crystal  space group  system  method  remark  result  experiment
VMg2BiO6  Pnma, no. 62  -  revPBE  -  optical dielectric constant 3.85  -
AlSc2  P63/mmc, no. 194  -  MS2  -  magnetic moment per atom 0.12 μB per atom  -
cubic CdF2  -  -  r2SCAN+rVV10  -  longitudinal elastic wave velocity 5.06 km/s; transverse sound speed cT 2.35 km/s; ΘD 332 K  longitudinal speed of sound 4.838 km/s (fluorite, 295 K, Hill average of single-crystal constants, ultrasonic pulse), transverse speed of sound 2.26 km/s (fluorite, 295 K, Hill average of single-crystal constants, ultrasonic pulse), Debye temperature 328 K
HgBaS2  Pmc21, no. 26  -  r2SCAN+D4  -  heat of formation -1.40 eV/atom  -
VLaI5O16  P21/c, no. 14  -  revPBE  -  magnetic moment per atom 0.04 μB per atom  -
Zn2CaP2  P-3m1, no. 164  -  BEEF-vdW  -  heat of formation -0.73 eV/atom  -
cubic Rb2S  -  -  DFT (PBE)  -  length of lattice vector a 7.833 Å  a = 7.64 Å (CaF2 type (C1))
Li2O  Fm-3m, no. 225  -  LAK  -  average volume per atom 8.1 Å³/atom  volume 8.19 Å³/atom (diffraction)
α-Bi2O2(SeO3)  Aem2  -  BLYP  of the electrons alone, at long wavelengths  n 2.17; linear birefringence 0.172  -
YbTe  Fm-3m  -  r2SCANh  -  heat of formation -1.92 eV/atom  -
tetragonal MoSi2  -  -  BLYP  -  G (polycrystalline average) 152 GPa; isotropic modulus of elasticity E 352 GPa; Poisson's ratio (polycrystalline average) 0.156; C11 343 GPa; C12 80.2 GPa; C13 70.2 GPa  shear modulus 166.5 GPa (tetragonal, sample density 6.041 g/cm3, about 97% dense), Young's modulus 407 GPa, Poisson's ratio 0.17 (298 K, approximate value), C11 417 GPa, C12 115 GPa (C11b, single crystal, 0 K values), C13 83.8 GPa
C15 Zn2Hf  Fd-3m, no. 227  -  r2SCAN meta-GGA  -  average volume per atom 16.1 Å³/atom  volume 16.34 Å³/atom (diffraction)
GaY  Cmcm, no. 63  -  vdW-DF-cx  -  magnetic moment per atom 0.00 μB per atom  -
TiFe  Pm-3m  -  RPBE  -  heat of formation -0.38 eV/atom  formation enthalpy -45 kJ/mol (at 298 K, by solution calorimetry)
BaNiF4  Cmc21  -  r2SCAN meta-GGA  -  binding energy per atom relative to free atoms 4.94 eV/atom  -
InCsCl3  I4/m, no. 87  -  rev-vdW-DF2  -  average volume per atom 31.7 Å³/atom  -
D023 ZrAl3  I4/mmm  -  r2SCAN+D4  -  average volume per atom 17.1 Å³/atom  volume 17.34 Å³/atom (diffraction)
Heusler Co2TiSn  Fm-3m  -  DFT (PBEsol)  -  heat of formation -0.41 eV/atom  formation enthalpy -154 kJ/mol (powder, 298 K, high-temperature direct synthesis calorimetry)
Ba4NaSb3O12  Im-3m, no. 229  -  r2SCAN meta-GGA  -  optical dielectric constant 3.98  -
monoclinic NiP2  -  -  rVV10  -  length of lattice vector a 6.597 Å; b lattice parameter 5.652 Å; c lattice constant 5.675 Å; β angle 119.32 degrees  a = 6.374, b = 5.616, c = 5.629 Å (single crystal, 100 K, single-crystal X-ray diffraction, on the paper's own axes)
InAs  -  -  r2SCANh  -  G (polycrystalline average) 30.4 GPa; isotropic modulus of elasticity E 78.2 GPa; Poisson's ratio (polycrystalline average) 0.285; C11 87.7 GPa; C12 47.2 GPa; C13 47.2 GPa  shear modulus 28 GPa, Young's modulus 74 GPa, Poisson's ratio 0.28 (polycrystal), C11 83.3 GPa (cubic, 298 K), C12 45.4 GPa (zincblende)
Pb3Sc5  P63/mcm, no. 193  structure from r2SCAN relaxation  RPA  -  heat of formation -0.55 eV/atom  formation enthalpy -490.4 kJ/mol, or -0.6353 eV/atom (high-temperature direct synthesis calorimetry)
CaC2  I4/mmm, no. 139  -  PET-OMat (a learned potential that was trained on PBE), at its own relaxed structure and not DFT's  -  average volume per atom 16.1 Å³/atom  CaC2 (P-1): volume 16.32 Å³/atom (diffraction)
Co2B  I4/mcm, no. 140  -  AM05  -  spin moment at the Co site 0.92 Bohr magnetons  ordered moment 0.76 μB (tetragonal I4/mcm, for Co, magnetization)
malayaite (SnCaSiO5)  -  -  DFT (PBEsol)  of the electrons alone, at long wavelengths  n 1.87; linear birefringence 0.0513  refractive index 1.784 (malayaite, at 589 nm, single value given for biaxial mineral)
Cu3Au-type Rh3Hf  -  -  r2SCAN+D4  -  length of lattice vector a 3.905 Å  a = 3.912 Å (Cu3Au type)
VNa3B6O13  P212121, no. 19  -  optB88-vdW  -  length of lattice vector a 7.665 Å; b lattice parameter 10.232 Å; c lattice constant 12.450 Å  a = 7.736, b = 10.188, c = 12.57 Å (273 K, diffraction, on the paper's own axes)
szomolnokite (FeSO4·H2O)  C2/c, no. 15  -  RPBE  -  C33 54.6 GPa; C44 19.1 GPa; C66 28.3 GPa  -
BiAgP2Se6  R-3, no. 148  -  B3LYP  it relaxed far from the starting structure  calculated band gap Eg 2.61 eV  band gap 1.4 eV (powder, 295 K, diffuse reflectance)
CaIrO3  Cmcm  -  PBE+D3  -  heat of formation -1.75 eV/atom  -
downeyite (SeO2)  -  -  revPBE+D3  -  average volume per atom 15.1 Å³/atom  volume 14.58 Å³/atom (139 K, diffraction)
HfAg  P4/nmm  -  PET-MAD (a learned potential that was trained on r2SCAN), at its own relaxed structure and not DFT's  -  average volume per atom 19.3 Å³/atom  -